First-principles data

Within DFT-PBEsol, TiFe$_{2}$O$_{4}$ (space group #74) (remark: in the model cell's axes, which needn't be the real crystal's) is found to have an elastic constant C$_{11}$ of 217 GPa, an elastic constant C$_{12}$ of 134 GPa, an elastic constant C$_{13}$ of 143 GPa, an elastic constant C$_{33}$ of 228 GPa, an elastic constant C$_{44}$ of 42.3 GPa and an elastic constant C$_{66}$ of 30.8 GPa.

Within r²SCANh, Eu (space group Im-3m) (remark: in the listed cell's axes, as a mean over any domains of the calculated Cmme structure) is found to have an elastic constant C$_{11}$ of 22.3 GPa, an elastic constant C$_{12}$ of 10.0 GPa, an elastic constant C$_{13}$ of 10.0 GPa, an elastic constant C$_{33}$ of 22.3 GPa, an elastic constant C$_{44}$ of 16.7 GPa and an elastic constant C$_{66}$ of 16.7 GPa.

ilmenite TiFeO$_{3}$ (space group #148) was studied in r²SCAN+U (remark: in the listed cell's axes, as a mean over any domains of the calculated P-1 structure), where its elastic constant C$_{11}$ equals 315 GPa, its elastic constant C$_{12}$ equals 166 GPa, its elastic constant C$_{13}$ equals 120 GPa, its elastic constant C$_{33}$ equals 251 GPa, its elastic constant C$_{44}$ equals 54.1 GPa and its elastic constant C$_{66}$ equals 74.6 GPa.

Within revPBE+D3, Re$_{3}$B (space group #63) (remark: from a calculation that gave no moduli) is found to have an elastic constant C$_{11}$ of 634 GPa, an elastic constant C$_{12}$ of 278 GPa, an elastic constant C$_{13}$ of 273 GPa, an elastic constant C$_{33}$ of 605 GPa, an elastic constant C$_{44}$ of -36.7 GPa and an elastic constant C$_{66}$ of 254 GPa.

SiB6 (space group Pm-3m) was studied in PBE0 (remark: from a calculation that gave no moduli), where its elastic constant C$_{11}$ equals 439 GPa, its elastic constant C$_{12}$ equals 20.8 GPa, its elastic constant C$_{13}$ equals 20.8 GPa, its elastic constant C$_{33}$ equals 439 GPa, its elastic constant C$_{44}$ equals -11.4 GPa and its elastic constant C$_{66}$ equals -11.4 GPa.

SnMn$_{3}$ (space group #194) was studied in r²SCAN+rVV10 (remark: in the listed cell's axes, as a mean over any domains of the calculated Cmcm structure), where its elastic constant C$_{11}$ equals 129 GPa, its elastic constant C$_{12}$ equals 41.7 GPa, its elastic constant C$_{13}$ equals 42.5 GPa, its elastic constant C$_{33}$ equals 153 GPa, its elastic constant C$_{44}$ equals 38.8 GPa and its elastic constant C$_{66}$ equals 43.7 GPa. Measurements on it find a C13 of 18.1 GPa (hexagonal kagome, antiferromagnetic, single crystal, 300 K, resonant ultrasound spectroscopy), a C33 of 165.3 GPa (hexagonal kagome, antiferromagnetic, single crystal, 300 K, resonant ultrasound spectroscopy), a C44 of 52 GPa (hexagonal kagome, antiferromagnetic, single crystal, 300 K, resonant ultrasound spectroscopy) and a C66 of 50.8 GPa (hexagonal kagome, antiferromagnetic, single crystal, 300 K, resonant ultrasound spectroscopy).

cubic MnKCs$_{2}$F$_{6}$ was studied in PBE+U (remark: in the listed cell's axes, as a mean over any domains of the calculated I4/mmm structure), where its elastic constant C$_{11}$ equals 56.4 GPa, its elastic constant C$_{12}$ equals 17.7 GPa, its elastic constant C$_{13}$ equals 17.7 GPa, its elastic constant C$_{33}$ equals 56.4 GPa, its elastic constant C$_{44}$ equals 12.8 GPa and its elastic constant C$_{66}$ equals 12.8 GPa.

gray As was studied in PBE0 (remark: it relaxed far from the starting structure; from a calculation that gave no moduli), where its elastic constant C$_{11}$ equals 108 GPa, its elastic constant C$_{12}$ equals 18.0 GPa, its elastic constant C$_{13}$ equals 1.8 GPa, its elastic constant C$_{33}$ equals 1.9 GPa, its elastic constant C$_{44}$ equals 0.3 GPa and its elastic constant C$_{66}$ equals 45.2 GPa. Experimentally, As (R-3m) has a C11 of 123.6 GPa (α-As), a C12 of 30.3 GPa (trigonal, single crystal, 298 K), a C13 of 64.3 GPa (trigonal, single crystal, 298 K), a C33 of 59.1 GPa (α-As), a C44 of 22.5 GPa (single crystal, ultrasonic pulse echo) and a C66 of 50 GPa (single crystal, ultrasonic pulse echo).

blythite (Mn$_{5}$Si$_{3}$O$_{12}$) was studied in DFT-PBE (remark: in the listed cell's axes, as a mean over any domains of the calculated I4_1/acd structure), where its elastic constant C$_{11}$ equals 209 GPa, its elastic constant C$_{12}$ equals 98.9 GPa, its elastic constant C$_{13}$ equals 98.9 GPa, its elastic constant C$_{33}$ equals 209 GPa, its elastic constant C$_{44}$ equals 41.8 GPa and its elastic constant C$_{66}$ equals 41.8 GPa.

In$_{2}$MgS$_{4}$ (space group #74) was studied in B3LYP (remark: in the model cell's axes, which needn't be the real crystal's), where its elastic constant C$_{11}$ equals 120 GPa, its elastic constant C$_{12}$ equals 30.4 GPa, its elastic constant C$_{13}$ equals 57.0 GPa, its elastic constant C$_{33}$ equals 90.2 GPa, its elastic constant C$_{44}$ equals 41.5 GPa and its elastic constant C$_{66}$ equals 16.3 GPa.

In (space group I4/mmm) was studied in r²SCAN+D4 (remark: in the listed cell's axes, as a mean over any domains of the calculated Fm-3m structure; from a calculation that gave no moduli), where its elastic constant C$_{11}$ equals 49.9 GPa, its elastic constant C$_{12}$ equals 39.0 GPa, its elastic constant C$_{13}$ equals 45.5 GPa, its elastic constant C$_{33}$ equals 43.4 GPa, its elastic constant C$_{44}$ equals 5.5 GPa and its elastic constant C$_{66}$ equals -1.05 GPa. Experimentally, it has a C11 of 45.35 GPa (bct, single crystal, 300 K), a C12 of 40.56 GPa (bct, single crystal, 77 K), a C13 of 41 GPa (tetragonal, In type), a C33 of 44.4 GPa (single crystal, 293 K), a C44 of 6.52 GPa (tetragonal, single crystal) and a C66 of 12.2 GPa (single crystal, 293 K).

Fe$_{2}$CoO$_{4}$ (space group #74) was studied in r²SCANh (remark: in the model cell's axes, which needn't be the real crystal's), where its elastic constant C$_{11}$ equals 323 GPa, its elastic constant C$_{12}$ equals 128 GPa, its elastic constant C$_{13}$ equals 158 GPa, its elastic constant C$_{33}$ equals 277 GPa, its elastic constant C$_{44}$ equals 81.4 GPa and its elastic constant C$_{66}$ equals 57.6 GPa.